First-principles data

Crystal  Symmetry  Method  Remark  Result  measured
SrCu2P4  I4/mmm  HSEsol  -  volumetric mass density 4.43 g/cm^3; energy above the convex hull of competing phases 105 meV/atom  -
hexagonal GdPtGe  P-6m2  the free ion's multiplets  -  free-ion μ_eff of the f ion at 300 K 7.9 μ_B  -
BaSrTiO4  P21  HSE06 hybrid DFT  -  computed minimum direct band gap 5.18 eV  -
cubic GdYNi4  F-43m  r2SCAN meta-GGA  -  volumetric mass density 8.80 g/cm^3; energy above the convex hull of competing phases 5 meV/atom; E_coh 4.81 eV/atom; density of states at the Fermi energy 0.36 per eV per atom  -
hexagonal Li3Eu3Pb2Bi  P-6m2  r2SCAN meta-GGA  the magnetic order is undecided  maximum local magnetic moment 6.93 μ_B; J_s 0.99 T; absolute value of the spin polarization at E_F 87 %; min(E_non-FM) − E_FM 4 meV per magnetic atom  -
trigonal CrPS3  P31m  r2SCAN meta-GGA  -  degree of spin polarisation of a current flowing in the best direction 0.0 %; maximum altermagnetic spin splitting 0.00 eV; average altermagnetic (AM) splitting of opposite-spin bands 0.000 eV; E(lowest non-altermagnetic order) − E(lowest altermagnetic order) -50.1 meV per magnetic atom  -
trigonal Mg3P2  P-3m1  an optimally tuned hybrid  -  computed bandgap energy 2.05 eV  Mg3P2 (Ia-3): band gap 1.6 eV (approximate value)
tetragonal BaVO2N  P4mm  r²SCAN+rVV10  -  volumetric mass density 5.87 g/cm^3; E_coh 5.92 eV/atom  -
Li2Ni3Fe2O7  Cm  r²SCAN+U  -  magnetic moment 0.00 Bohr magnetons per atom  -
Ba2OsMoO6  Fm-3m  r²SCAN+U  -  volumetric mass density 8.10 g/cm^3; energy above the convex hull of competing phases 47 meV/atom  -
KTiCuAs2  I-4m2  r²SCANh  -  computed minimum direct band gap 1.63 eV; volumetric mass density 4.36 g/cm^3  -
orthorhombic BaAl2Se2S2  Cccm  HSE06 hybrid DFT  -  computed bandgap energy 4.28 eV  -
hexagonal LiSnF3  P6_3mc  rev-vdW-DF2  -  volumetric mass density 4.36 g/cm^3; energy above the convex hull of competing phases 16 meV/atom  -
trigonal AgBiS2  P-3m1  r²SCAN+D4  -  magnetic moment 0.00 Bohr magnetons per atom  -
tetragonal Bi2WBr2  I4/mmm  GGA-PBE  -  magnetic moment 0.00 Bohr magnetons per atom  -
LiTiOF3  P21  r2SCAN meta-GGA  -  heat of formation -3.45 eV/atom  -
rhombohedral K2Fe3F8  R-3  r²SCAN+U+rVV10  -  volumetric mass density 3.22 g/cm^3; energy above the convex hull of competing phases 69 meV/atom  -
monoclinic NaLaCoWO6  P2_1  r²SCAN+U  -  computed minimum direct band gap 2.84 eV  -
hexagonal ThNiAl  P-62m  r2SCAN meta-GGA  -  volumetric mass density 9.10 g/cm^3; energy above the convex hull of competing phases -63 meV/atom; E_coh 5.33 eV/atom; density of states at the Fermi energy 0.37 per eV per atom  -
β-Li2TiO3  C2/c  HSE06 hybrid DFT  -  volume 8.8 A^3/atom  volume 8.86 Å³/atom (diffraction)
β-BaZrF6  -  r2SCAN meta-GGA  -  volumetric mass density 4.74 g/cm^3; energy above the convex hull of competing phases 9 meV/atom; E_coh 5.77 eV/atom  -
Bi2ZnTiO6  P4mm  HSE06 with spin-orbit coupling  -  computed bandgap energy 2.06 eV  -
K2Pd3Te4  Fmmm  a Pourbaix diagram (r²SCAN, with tabulated energies of ions and oxides)  -  peak proportion of atoms other than oxygen and hydrogen passing into solution or the gas phase in the −0.7 to 0.7 V window at pH 7 60 %; volume ratio of oxygen-containing solid products to the parent phase at its least stable potential between −0.7 and 0.7 V at pH 7 0.0; maximum Pourbaix decomposition energy at pH 7 from −0.7 to 0.7 V 0.52 eV/atom  -
tetragonal Cs2TlGaTe4  I-42m  r2SCAN meta-GGA  -  heat of formation -0.78 eV/atom  -